Calculated properties

Crystal & Symmetry & System & expt. & Theory & Remark & Highest Γ-point phonon frequency [cm-1] \\
\hline
Ga$_{4}$Al$_{4}$P$_{7}$Sb & Pm, no. 6 & - & - & GFN1-xTB (tight binding) & without LO-TO splitting & 394 \\
t-zirconium dioxide & - & +2.4% axial strain along [001] at fixed cross-section & unstrained ZrO2 (tetragonal, P42/nmc): highest zone-centre phonon = 648 cm⁻¹ (powder, Raman spectroscopy) & DFT-PBEsol & without LO-TO splitting & 635 \\
α-cesium lead triiodide & Pm-3m, no. 221 & - & - & PET-OMat-S (machine-learned potential) & without LO-TO splitting & 61 \\
ordered InP$_{0.5}$Sb$_{0.5}$ & P3m1, no. 156 & uniaxial [0001] strain of +1.5% & - & SevenNet-l3i5 (machine-learned potential) & without LO-TO splitting & 297 \\
ruthenium cobalt nitride RuCo$_{3}$N & C2, no. 5 & - & - & PET-OMat-S (machine-learned potential) & without LO-TO splitting & 692 \\
iron nickel telluride Fe$_{5}$NiTe$_{6}$ & P-3m1, no. 164 & - & - & PET-OMat-S (machine-learned potential) & without LO-TO splitting & 213 \\
CoPt$_{2}$Ni intermetallic & Cmmm, no. 65 & - & - & PET-OMat-S (machine-learned potential) & without LO-TO splitting & 244 \\
Ge$_{3}$C & P3m1, no. 156 & - & - & PET-MAD-S 1.6 (machine-learned potential) & without LO-TO splitting & 620 \\
O3-type sodium chromium disulfide & - & -3% equibiaxial strain in (0001) & - & DFT-r2SCAN & without LO-TO splitting & 361 \\
NaCl-type tin monosulfide & - & -1% equibiaxial strain in (001) & - & DFT-PBEsol & without LO-TO splitting & 64 \\
indium copper oxide InCu$_{7}$O$_{4}$ & C2/m, no. 12 & -3% equibiaxial strain in (001) & - & DFT-r2SCAN & without LO-TO splitting & 669 \\
SnGeSTe & R3m, no. 160 & -2.4% equibiaxial strain in (0001) & - & rev-vdW-DF2 & without LO-TO splitting & 210 \\
GaAlAsSb & Pmm2 & - & - & SevenNet-0+D3(BJ) (machine-learned potential) & without LO-TO splitting & 313 \\
CoPt intermetallic & Pm-3m, no. 221 & fixed CoFe cell & - & EAM (force field) & without LO-TO splitting & 267 \\
NaLaZr2O6 & P4/mmm & - & - & SevenNet-0 (machine-learned potential) & without LO-TO splitting & 751 \\
niobium nickel silicide NbNiSi & F-43m, no. 216 & - & - & DFT (LDA) & without LO-TO splitting & 318 \\
WSSe & - & two-dimensional crystal & - & DFT-PBEsol & without LO-TO splitting & 419 \\
Cs$_{2}$TiCl$_{3}$Br$_{3}$ & R3m, no. 160 & under an applied pressure of 3 GPa & - & DFT-PBEsol & without LO-TO splitting & 327 \\
zinc-blende Si$_{0.5}$Ge$_{0.5}$ & - & -0.75% equibiaxial strain in (001) & Si0.5Ge0.5 (diamond-type random alloy, Fd-3m): highest zone-centre phonon = 490 cm⁻¹ (film, 300 K, Raman scattering) & DFT-PBE & without LO-TO splitting & 406 \\
gold aluminum molybdenum oxide AuAlMo$_{2}$O$_{8}$ & P2, no. 3 & - & - & DFT-PBE & without LO-TO splitting & 779 \\
trimolybdenum silicide (Mo$_{3}$Si) & Fm-3m, no. 225 & - & - & PET-OMat-S (machine-learned potential) & without LO-TO splitting & 287 \\
cubic sodium tantalate & - & uniaxial [001] strain of +3% & - & SevenNet-0+D3(BJ) (machine-learned potential) & without LO-TO splitting & 573 \\
Al$_{4}$PAs$_{2}$Sb & Pmm2, no. 25 & +1% equibiaxial strain in (001) & - & DFT-PBEsol & without LO-TO splitting & 409 \\
ordered HgS$_{0.5}$Te$_{0.5}$ & P6$_{3}$mc, no. 186 & - & - & DFT-r2SCAN & without LO-TO splitting & 254 \\
silicon-II & - & - & Si (Fd-3m): highest zone-centre phonon = 520 cm⁻¹ (Raman scattering) & GFN1-xTB (tight binding) & without LO-TO splitting & 298 \\
tungsten molybdenum silicide WMo$_{2}$Si$_{6}$ & C222, no. 21 & uniaxial [100] strain of +1% & - & DFT-PBEsol & without LO-TO splitting & 423 \\
cubic hafnia & Fm-3m, no. 225 & - & HfO2 (P21/c): highest zone-centre phonon = 773 cm⁻¹ (Raman scattering) & PET-MAD-S 1.6 (machine-learned potential) & without LO-TO splitting & 599 \\
ordered CdS$_{0.5}$Se$_{0.5}$ & P4/mmm, no. 123 & uniaxial [001] strain of +0.8% & - & PBEsol+D3 & without LO-TO splitting & 216 \\
half-Heusler MgCuSb & F-43m, no. 216 & +1.5% biaxial strain parallel to (001), zero out-of-plane strain & - & AM05 & without LO-TO splitting & 217 \\
TaC & F-43m & - & - & DFT-PBE & without LO-TO splitting & 630 \\
InB5N6 & Amm2 & - & - & GFN1-xTB (tight binding) & doubtful: it relaxed to a cell whose proportions differ from the given one's by over 8%; without LO-TO splitting & 1563 \\
Ga$_{7}$As$_{3}$Sb$_{4}$ & Cm, no. 8 & - & - & PET-OMAD-S (machine-learned potential) & without LO-TO splitting & 244 \\